ThSbTe [P4/nmm], Y substituting for Th, 1 in 8 by DFT (r2SCAN) → DOS near EF (about ±0.4 eV) 0.381 states/eV per atom
Nb [Im-3m] by DFT (PBEsol) → DOS near EF (about ±0.4 eV) 1.373 states/eV per atom, direction-averaged Drude plasma frequency 9.121 eV, ⟨ρλ⟩ (orientational average) 3.954 10⁻¹⁶ Ω m² [experimental value: plasma energy 7.21 eV (from infrared Drude fit, optical), product of resistivity and mean free path 3.7 10⁻¹⁶ Ω m² (the empirical constant of Goodman and Kuhn)]
rocksalt thorium mononitride by DFT (r2SCAN) → DOS near EF (about ±0.4 eV) 0.449 states/eV per atom
hexagonal YC6 [P6_3/mmc, no. 194], C_i^0, periodic cell with 42 atoms by DFT (PBE) → DOS near EF (about ±0.4 eV) 0.201 states/eV per atom
rocksalt hafnium nitride, V_Hf^0, periodic cell with 32 atoms by DFT (r2SCAN) → DOS near EF (about ±0.4 eV) 0.280 states/eV per atom
tetragonal Ta2W [P4/mmm, no. 123], vanadium-for-Ta substitution (next to 8 Ta), 1 out of 16 by DFT (PBE) → DOS near EF (about ±0.4 eV) 0.947 states/eV per atom
rhombohedral Si2CGe [R3m, no. 160], P_C, 1 out of 7 by SCAN → DOS near EF (about ±0.4 eV) 0.184 states/eV per atom
Ti4C3N [Pm-3m], neutral O interstitial, 32-atom cell by DFT (PBE) → DOS near EF (about ±0.4 eV) 0.247 states/eV per atom
monoclinic ordered TiS0.25Se1.75 [Pm, no. 6], P_Se (site 7 of 7), 1 out of 28 by PBE+D3(BJ) → DOS near EF (about ±0.4 eV) 0.418 states/eV per atom
YCI, Br_I in a sheet, 1 out of 8 by DFT (PBE) → DOS near EF (about ±0.4 eV) 0.237 states/eV per atom
1T-tantalum disulfide, Br_S, 1 out of 18 by r2SCAN+D3(BJ) → DOS near EF (about ±0.4 eV) 0.333 states/eV per atom
Fe4Pt5Ni7 [Cmm2] by DFT (PBEsol) → DOS near EF (about ±0.4 eV) 0.930 states/eV per atom, spin polarization ratio near the Fermi energy -47.25 %, highest spin moment of any atom 3.047 Bohr magnetons
orthorhombic PtSn4 [Ccce, no. 68] by DFT (PBEsol) → DOS near EF (about ±0.4 eV) 0.346 states/eV per atom
monoclinic ordered Hf0.5Ti0.5Si2 [Pm, no. 6] by DFT (PBEsol) → DOS near EF (about ±0.4 eV) 0.270 states/eV per atom
CoCuO4 [Cmmm] by WC → DOS near EF (about ±0.4 eV) 0.750 states/eV per atom, spin polarization ratio near the Fermi energy -16.50 %, highest spin moment of any atom 0.856 Bohr magnetons
Ge2SSe3, sheet by PBE+D3(BJ) → DOS near EF (about ±0.4 eV) 0.257 states/eV per atom